Calculated properties

Crystal & Space group & Case & measured & Method & Remark & Result \\
\hline
Na4Mn4PAs3 & Pmm2 & spins ferromagnetic & - & HSEsol & - & maximum local spin moment 3.690 μ_B \\
TiRuO$_{3}$ & No. 161 & - & - & r2SCANh & - & computed energy gap 1.26 eV \\
TaSbCl & No. 156 & - & - & PBE+D3(BJ) & - & volume 21.5 Å^3/atom \\
RbHS & No. 11 & - & - & PBEsol+D3 & - & volume 25.0 Å^3/atom \\
ScInSiGeO$_{7}$ & No. 1 & (001) biaxial strain, ε = -1.2% & - & SevenNet-0 (machine-learned potential) & - & strain energy 2.261 meV per atom; average in-plane normal stress (+ tensile, − compressive) -2.406 GPa \\
KMgP & No. 129 & - & - & PW91 & - & bulk modulus B 31 GPa \\
ZrTa$_{2}$C$_{3}$ & No. 63 & - & - & PBEsol & - & computed energy gap 0.00 eV \\
Fe$_{3}$PtPd$_{4}$ & No. 123 & lattice fixed to that of Fe$_{3}$PtNi$_{4}$ & - & PBEsol & - & mean distance to the closest neighbouring atom 2.504 Å; ⟨d⟩ from the Pd site to its 12 NNs 2.527 Å \\
BaBPF$_{10}$ & No. 189 & - & - & PW91 & doubtful: it includes the strain energy of another functional's geometry & formation energy -3.07 eV atom⁻¹ \\
Sr$_{2}$HfMnO$_{6}$ & No. 123 & - & - & PW91 & not the ground state & total magnetic moment per atom 0.30 μ_B/atom \\
RuCu$_{2}$Al$_{6}$ & No. 65 & - & - & PET-MAD-S 1.6 (machine-learned potential) & - & bulk modulus B 104 GPa \\
Rb4PtPdC4 & P-3m1 & +3% biaxial strain in the (0001) plane & - & revPBE & - & lowest zone-centre optic mode frequency (negative when imaginary) 33.40 cm^-1 \\
PbSiCTe & No. 160 & under 2 GPa & - & r2SCAN+rVV10 & - & volume 24.8 Å^3/atom \\
1T-SnSe$_{2}$ & - & (0001) biaxial strain, ε = +1.2% & unstrained SnSe2 (P-3m1): band gap 1.21 eV (300 K, piezoreflectance) & GW (G0W0@PBE) & - & computed energy gap 0.65 eV \\
NaLiClBr & No. 160 & uniaxial strain ε = -0.75% along [0001] & - & PBE & - & a 3.958 Å; length of lattice vector c 19.41 Å; volumetric mass density 2.748 g cm⁻³; mean distance to the closest neighbouring atom 2.741 Å; d$_{min}$(Na–first shell) 2.813 Å; largest Na–ligand distance in the first coordination shell 2.951 Å \\
K2SeBr6 & Fm-3m & at 2 GPa & - & HSE06@PBE & doubtful: the step to a band edge, which was taken from another method's bands, may not hold here & computed smallest valence-to-conduction band gap at the same k-point 2.754 eV \\
Pt$_{3}$Zn$_{3}$Sn$_{2}$ & No. 6 & - & - & PBEsol & - & volume 16.9 Å^3/atom \\
CdZn$_{2}$Te$_{3}$ & No. 156 & uniaxial strain ε = +1% along [1$\bar{1}$00] & - & PET-MAD-S 1.6 (machine-learned potential) & - & strain energy 0.546 meV per atom; σ (uniaxial, tension positive) 0.557 GPa \\
CoNi3Ge4 & Pm & - & - & PBE & - & density of states N(E) averaged over approximately E$_{F}$ ± 0.2 eV 0.365 states/eV per atom \\
TiSnS3Se & P3m1 & - & - & LDA & without LO-TO splitting & highest phonon wavenumber at q = 0 (without LO–TO splitting) 368 cm^-1 \\
Li4Cl3Br & Cmmm & -3% uniaxial strain along [100], other dimensions held & - & PBE & - & lowest zone-centre optic mode frequency (negative when imaginary) 92.55 cm^-1 \\
AlSc$_{6}$InN$_{8}$ & No. 12 & - & - & PBEsol & - & ⟨d⟩ from the Al site to its 6 NNs 2.157 Å \\
BiCu3S3 & R-3 & +1.6% biaxial strain in the (0001) plane, other dimensions held & - & PBEsol & - & mean distance to the closest neighbouring atom 2.404 Å; d$_{min}$(Bi–first shell) 2.854 Å; largest Bi–ligand distance in the first coordination shell 2.857 Å \\
Nb$_{3}$CoNi$_{4}$Si$_{4}$ & No. 6 & - & - & r2SCAN & - & volume 12.8 Å^3/atom \\